Compound; Symmetry; System; Method; Remark; Result; lab value
Ta2NbB2(131) surface; Cmmm; -; DFT-r2SCAN; -; surface formation energy 3.24 J/m^2; -
Zn2SnSb2I2; P-4m2; temperature: 600, bands: hse06, carriers: electrons, doping: 19; strained cells' stresses (r²SCAN+rVV10); -; longitudinal elastic stiffness given to AMSET 43 GPa; -
CsCoMn2O6; P-31m; -; r²SCAN+U; the magnetic order is undecided; net magnetization 0.60 μB per atom; -
GeSi; R-3m; temperature: 300; DFT-HSE06; -; "lattice contribution to the thermal conductivity at room temperature, maximum over all directions (Boltzmann transport, HSE06) 94.85 W m⁻¹ K⁻¹; average lattice thermal conductivity without isotope scattering at room temperature from the Boltzmann transport equation using HSE06 107.33 W m⁻¹ K⁻¹; 4-phonon scattering normalised by total scattering for heat-transporting modes at room temperature (phonon Boltzmann equation, HSE06 hybrid DFT) 6.5 %; Λ at κ_cum/κ_L = 0.5 (HSE06 phonon BTE, 300 K) 1143.2 nm; lattice thermal conductivity along the a axis at room temperature from the Boltzmann transport equation with HSE06 94.85 W m⁻¹ K⁻¹; HSE06-BTE κ_l ∥ b at room temperature 94.85 W m⁻¹ K⁻¹"; -
Ru2ZnGa4Ge; P42/m; temperature: 600, bands: hse06, carriers: holes, doping: 19; strained cells' stresses (r²SCAN); -; longitudinal elastic stiffness given to AMSET 214 GPa; -
ZnBe3Se4; I-42m; temperature: 300; r²SCAN+rVV10; -; c-axis phonon thermal conductivity κ_ph at room temperature (Boltzmann transport equation, r²SCAN meta-GGA) 25.72 W m⁻¹ K⁻¹; -
ThIrSb; F-43m; -; DFT-r2SCAN; -; "D_calc 11.86 g/cm3; formation energy with respect to competing phases -49 meV per atom; atomisation energy per atom 6.26 eV atom⁻¹"; -
PtZn4; Im-3m; -; G₀W₀@r²SCAN; -; "excited-electron lifetime at 2 eV from one-shot GW 13.6 fs; electron λ_inel (2 eV, G₀W₀) 13.0 nm; electron λ_inel (5 eV, G₀W₀) 2.9 nm; G0W0 hole lifetime at 2 eV 11.1 fs; hot-hole inelastic mean free path λ_h at 2 eV from one-shot GW 7.9 nm"; -
Mn2InO5; Pbam; -; r²SCAN+U; -; "shear modulus μ 62 GPa; modulus of elasticity in tension 164 GPa"; -
Mo2BC; Cmcm; -; DFT-r2SCAN; -; net magnetization 0.00 μB per atom; -
Gd2W3O12; Ia-3d; -; DFT-r2SCAN; -; frequency of the lowest-lying optical mode 17 cm⁻¹; -
Th4TiGe4MoN14; Cm; -; DFT-HSE06; -; cell volume per atom 14.1 A^3/atom; -
CdI2-type SnSe2; -; -; r²SCAN+rVV10; -; "D_calc 5.82 g/cm3; formation energy with respect to competing phases -67 meV per atom; atomisation energy per atom 3.40 eV atom⁻¹"; density 6.01 g/cm³ (trigonal), cohesive energy 3.03 eV per atom (heats of formation)
CsRu2P2(001) surface; I4/mmm; -; DFT-r2SCAN; -; WF 0.73 eV; -
CdAu2SnS4; C2/m; -; DFT-r2SCAN; -; "shear modulus μ 14 GPa; modulus of elasticity in tension 39 GPa"; -
LiBaF3; Pm-3m; -; DFT-HSE06; -; theoretical energy band gap 8.73 eV; optical gap 10.08 eV (single crystal, VUV absorption edge)
Cd2Te3I2Br2; P-3m1; -; r²SCAN+D4; -; theoretical energy band gap 0.83 eV; -
Zn3(PO4)2; R3; -; DFT-r2SCAN; -; "D_calc 3.81 g/cm3; formation energy with respect to competing phases 27 meV per atom"; Zn3(PO4)2 (monoclinic): density 4 g/cm³ (288 K)
V2Fe4GeSi; P4/mmm; -; DFT-r2SCAN; -; "largest atomic magnetic moment 1.64 Bohr magnetons; spontaneous magnetization 0.00 T; abs((N_↑ − N_↓)/(N_↑ + N_↓)) at E_F 0.00 %"; -
BiV3O9(111) surface; C2/c; -; r²SCAN+rVV10; may be polar; surface formation energy 0.41 J/m^2; -
Zn4Si8O17(BO3)2; P1; -; DFT-r2SCAN; -; "shear modulus μ 25 GPa; modulus of elasticity in tension 59 GPa"; -
Hf2IrAl3(120) surface; Ama2; -; DFT-r2SCAN; -; surface formation energy 2.12 J/m^2; -
Li5HfTa6O12F3; P-6c2; -; DFT-r2SCAN; -; cell volume per atom 11.0 A^3/atom; -
OsInGa2; P-421m; temperature: 300, bands: hse06, carriers: holes, doping: 19; r²SCAN's bands fitted to HSE06's (with spin-orbit coupling); -; E_CBM − E_VBM of the bands used (HSE06+SOC) 0.59 eV; -
Ca3YSe3I; Pm-3m; -; r²SCAN+rVV10; -; "width of the transparency window above the lowest plasmon 1.84 eV; bandwidth of hyperbolic dispersion 0.00 eV; C*_ab 37; perceptual lightness L* 29; a* 37; colour coordinate b* -6"; -
Ti2MoC2N(10-14) surface; R-3m; -; DFT-r2SCAN; -; surface formation energy 2.38 J/m^2; -
NaLi3Cu2Sn2; I-42d; -; DFT-r2SCAN; -; cell volume per atom 16.5 A^3/atom; -
NaTlSe; P3m1; -; r²SCAN+rVV10; -; cell volume per atom 28.9 A^3/atom; -
LaYTi2O5S2; I4mm; -; DFT-r2SCAN; -; formation energy per atom -3.19 eV atom⁻¹; -
HfI2; P63/mmc; -; HSE06+D3; -; cell volume per atom 27.8 A^3/atom; -
rock-salt YTe; Fm-3m; -; r²SCAN, for the best-conducting or the mean polarisation; above a zero of ε1 at 2.34 eV that is too damped to count; lowest plasmon energy for the most conductive or the average polarisation 16.00 eV; -
Li11NiV3O10F5; C2; -; harmonic phonons (r²SCAN+U, with PBEsol+U's Born charges); -; "lowest optical phonon frequency at Γ from r2SCAN+U (negative if imaginary) 137 cm⁻¹; highest zone-centre mode frequency from r²SCAN+U, neglecting LO–TO splitting 688 cm⁻¹; wavenumber of the softest cell-doubling mode from r²SCAN+U (negative when imaginary) 70 cm⁻¹; lowest phonon frequency ω_min in r2SCAN+U (negative if imaginary, otherwise set to 0) 0 cm⁻¹; maximum phonon frequency ω_max calculated with r²SCAN+U 770 cm⁻¹; centroid of the r2SCAN+U phonon DOS 365 cm⁻¹"; -